Experimentally, unstrained Ta2O5 (Pmmm) has a volume of 12.73 Å³/atom (diffraction). tantalum(V) oxide (Pmmn) (biaxial ε∥ = +0.8%, (100) plane) was studied in r2SCAN meta-GGA, where its atomic volume equals 13.9 Å3/atom.
Within r2SCAN meta-GGA, Ti₂CrFe (Fm3̄m) (remark: doubtful) is found to have an average DOS within approximately ±0.2 eV of the Fermi level of 0.851 states/eV per atom, an average band velocity magnitude at EF of 3.193 10⁵ m/s, a degree of spin polarisation around EF of -68.60 % and a largest local magnetic moment (spin contribution) of 2.229 Bohr magnetons.
Within r2SCAN meta-GGA, NaLiSc₂Se₄ (I4̄) is found to have a mass density of 3.164 g/cm3, an average distance from each atom to its closest neighbor of 2.610 angstrom, a unit-cell parameter a of 6.285 angstrom, a lattice parameter c of 11.58 angstrom and an avg. NN distance at the Sc site (4 neighbors) of 2.566 angstrom.
Ga₆N₅As (P31m) was studied in DFT (PBEsol), where its direction-averaged hole mass mh (harmonic mean) equals 0.338 mₑ, its modulus of rigidity (Hill average) equals 86.55 GPa, its E_VRH equals 218.9 GPa, its c11 equals 277.3 GPa and its c12 equals 102.5 GPa.